Calculated properties

As measured, unstrained Ti (P63/mmc) has a volume of 17.66 Å³/atom (diffraction).
Task: estimate the HISS result for alpha-titanium in P6_3/mmc, #194 (+1.2% (10-10) biaxial strain).
Answer: V/N 17 A^3/atom

Task: estimate the hybrid DFT (HSE06) result for intermetallic Nb5VMo2 in C2, #5 (remark: without LO-TO splitting).
Answer: highest-frequency Γ mode without LO–TO splitting 250 1/cm